DFT results

Li2GeO3 in Cmc21, F substituting for O (4-fold site), 1 in 18
functional: HSE06@PBE
computed widest gap near the Fermi level: 2.642 eV
computed gap between filled and empty levels: 1.592 eV
net spin moment of the cell: 1 μB
largest spin moment on one atom: 0.209 μB
experiment: undoped Li2GeO3 (Cmc21): optical gap = 6.0 eV

GaAl5P3As3 in P3m1, neutral P antisite on the Ga site, 48-atom simulation cell, with respect to the elemental phases
functional: PBEsol
formation energy: 2.34 eV